Computed values

Compound & Symmetry & Functional & Volume [Å3/atom] & experiment \\
\hline
monoclinic CsRb$_2$LuF$_6$ & P2$_1$/c & DFT (r2SCAN) & 20.8 & - \\
orthorhombic YIO$_4$ & Cmcm & r2SCAN+rVV10 & 14.4 & - \\
triclinic K$_2$GeTe$_3$ & P$\bar{1}$ & r2SCAN+rVV10 & 37.3 & - \\
orthorhombic Mg$_2$Hg & Pnma & DFT (r2SCAN) & 20.9 & volume 21.05 Å³/atom (diffraction) \\
rhombohedral MgIn$_2$GeO$_6$ & R3 & DFT (r2SCAN) & 11.1 & - \\
tetragonal ScPd$_2$Be$_2$ & I4/mmm & DFT-PBEsol & 13.8 & - \\
tetragonal V$_2$Ru & I4/mmm & DFT (r2SCAN) & 13.2 & - \\
orthorhombic Li$_4$Ba$_3$Sb$_4$ & Immm & DFT (r2SCAN) & 29.1 & - \\